{"formula": "Hf4Al2CF", "sg": "P-3m1", "xc": "HSE06 hybrid DFT", "remark": "doubtful: it includes the strain energy of another functional's geometry", "enthalpy of formation [eV/atom]": -0.78}
{"formula": "Li2BaCaSb2", "sg": "P-3m1", "xc": "r2SCAN meta-GGA", "volume [Å^3/atom]": 28.0}
{"formula": "SnPt3S8", "sg": "C2/m", "xc": "PET-MAD-S 1.6+D3(BJ) (machine-learned potential)", "volume [Å^3/atom]": 19.7}
{"formula": "ZnHgS2", "sg": "Pmn2_1", "case": "+1.5% biaxial strain in the (001) plane, other dimensions held", "xc": "mTASK", "calculated energy band gap [eV]": 1.72}
{"formula": "La2GaCoO6", "sg": "R-3", "case": "on the lattice of La2InGaO6", "xc": "DFT (PBEsol)", "spin polarisation near the Fermi level [%]": -63.71, "largest on-site spin moment [Bohr magnetons]": 2.723}
{"formula": "VPt2Ga", "sg": "Fm-3m", "xc": "DFT-LDA", "remark": "without LO-TO splitting", "highest phonon wavenumber at q = 0 (without LO–TO splitting) [1/cm]": 196}
{"formula": "GaIn3As4", "sg": "P2/m", "case": "at 6 GPa", "experiment": "In0.75Ga0.25As (alloy, F-43m) at ambient pressure: band gap 0.57 eV (12 K, band-to-band photoluminescence peak)", "xc": "HSE06 hybrid DFT", "calculated energy band gap [eV]": 0.00}
{"formula": "Sc4GaN5", "sg": "Immm", "xc": "vdW-DF-C09", "calculated energy band gap [eV]": 0.35}
{"formula": "half-Heusler lanthanum platinum bismuthide", "sg": "F-43m", "xc": "HSE06 hybrid DFT", "remark": "doubtful: it includes the strain energy of another functional's geometry", "enthalpy of formation [eV/atom]": -1.27}
{"formula": "alpha-nickel monosulfide", "sg": "P6_3/mmc", "experiment": "NiS (R3m): highest zone-centre phonon 370 cm⁻¹ (Raman)", "xc": "MACE-MPA-0 (machine-learned potential)", "remark": "without LO-TO splitting", "highest phonon wavenumber at q = 0 (without LO–TO splitting) [1/cm]": 264}
{"formula": "Mg2Zn3CdSe4Te2", "sg": "Cm", "xc": "DFT (PBEsol)", "electron effective mass m* [m_0]": 0.09}
{"formula": "Sc4Ir", "sg": "P-1", "xc": "vdW-DF3-opt1", "calculated energy band gap [eV]": 0.00}
{"formula": "Al5AsSb4", "sg": "Imm2", "case": "at 1 GPa", "xc": "DD-r2SCANH", "calculated energy band gap [eV]": 1.62}
{"formula": "InGa3PSb3", "sg": "P3m1", "xc": "mBEEF", "N(E) within ~0.2 eV of EF [states/eV per atom]": 0.066}
{"formula": "Al3Ga5C2O8", "sg": "P1", "xc": "r2SCAN meta-GGA", "enthalpy of formation [eV/atom]": -1.90}
{"formula": "NiPdSn", "sg": "I4/mmm", "xc": "MACE-MPA-0 (machine-learned potential)", "enthalpy of formation [eV/atom]": -0.30}
{"formula": "SnHgSe2", "sg": "R3m", "xc": "TPSS", "hole effective mass mh* harmonically averaged over directions [m_0]": 1.060}
{"formula": "Cs2MgCdAsP", "sg": "I2_12_12_1", "xc": "WC", "calculated energy band gap [eV]": 0.72}
{"formula": "TaZnGaGe", "sg": "I-4m2", "xc": "r2SCAN meta-GGA", "N(E) within ~0.2 eV of EF [states/eV per atom]": 0.379, "mean Fermi velocity ⟨vF⟩ [10⁵ m/s]": 4.350, "directionally averaged bare plasma frequency [eV]": 3.967, "bare in-plane plasma frequency ωp,ab [eV]": 4.317, "orientationally averaged ρλ figure of merit [10⁻¹⁶ Ω m²]": 17.31, "(ρλ)_ab [10⁻¹⁶ Ω m²]": 15.11}
{"formula": "MgZrCu", "sg": "P4/nmm", "case": "on the lattice of MgZrAg", "xc": "DFT-LDA", "calculated energy band gap [eV]": 0.00}
{"formula": "Ti3Sn", "sg": "Pm-3m", "xc": "r2SCAN meta-GGA", "volume [Å^3/atom]": 17.9}
{"formula": "CsInW2O8", "sg": "P-3m1", "xc": "r2SCAN meta-GGA", "remark": "doubtful: two programs disagree under PBEsol", "electron effective mass m* [m_0]": 3.78}
{"formula": "Zr4S7Te", "sg": "R3m", "case": "on the lattice of Sn4S7Te", "xc": "PET-OMat-S (machine-learned potential)", "remark": "without LO-TO splitting", "highest phonon wavenumber at q = 0 (without LO–TO splitting) [1/cm]": 311}
{"formula": "Sc3GaO6", "sg": "R-3", "xc": "r2SCAN meta-GGA", "volume [Å^3/atom]": 11.4}